First-principles data

[r²SCAN+rVV10] AcIrO3 in Pnma, orthorhombic: cell volume per atom = 13.2 A^3/atom
[HSE06 hybrid DFT] zinc cyanamide in I-42d, tetragonal: calculated band gap = 4.85 eV [lab value: band gap = 4.32 eV (indirect gap)]
[r²SCAN+rVV10] Ac3IrC4 (110) surface in C2/m, monoclinic: E_surf = 1.01 J/m2
[r2SCAN meta-GGA] NaZnIn2(PO4)3 in C2/c, monoclinic: calculated lowest direct bandgap = 4.20 eV
[r2SCAN meta-GGA] Ir2FeAl in Fm-3m, cubic, neutral V_{Fe} defect, Fe-rich chemical potentials: formation energy = 0.44 eV
[r2SCAN meta-GGA] NdScO3 in Pnma: cell volume per atom = 13.0 A^3/atom [lab value: volume = 12.91 Å³/atom (diffraction)]
[an optimally tuned hybrid with spin-orbit coupling] CuSi2P3 in Cc: calculated band gap = 0.95 eV
[r²SCAN (on a learned potential's structures, which DFT didn't relax again where its forces were small, with any size correction from that potential's own relaxations)] La2Ti3O9 in P-3c1, trigonal, ion: La, by: vacancy, directions: 1: E_m(V_La) along the lowest-barrier path = 4.68 eV
[r²SCAN+U] GdMo5O8 (011) surface in P21/c, monoclinic: energy of adsorption E_ad of H bound to an anion = -0.57 eV
[r2SCAN meta-GGA] Ti10NbV17S48 in C2/m, monoclinic (remark: the magnetic order is undecided): E(lowest non-FM order) − E(FM) = 2 meV per magnetic atom
[r2SCAN meta-GGA] Ca7Mn16ZnAs16 in Cm, monoclinic: shear modulus of elasticity = 36 GPa, Young modulus = 88 GPa
[r2SCAN meta-GGA] Zr3Ru4Al12 in P63/mmc: shear modulus of elasticity = 97 GPa, Young modulus = 240 GPa
[r²SCAN+U] Sr14Ni7O27 in Immm: incompressibility = 113 GPa
[HSE06 hybrid DFT] BaSrLaAlO5 in Ima2: enthalpy of formation = -3.14 eV per atom
[HSEsol] CsPrS2 in P63/mmc, hexagonal (remark: 4f moments left out): magnetic moment per atom = 0.00 μB/atom
[r2SCAN meta-GGA] L21 Co2NbGa: shear modulus of elasticity = 99 GPa, Young modulus = 257 GPa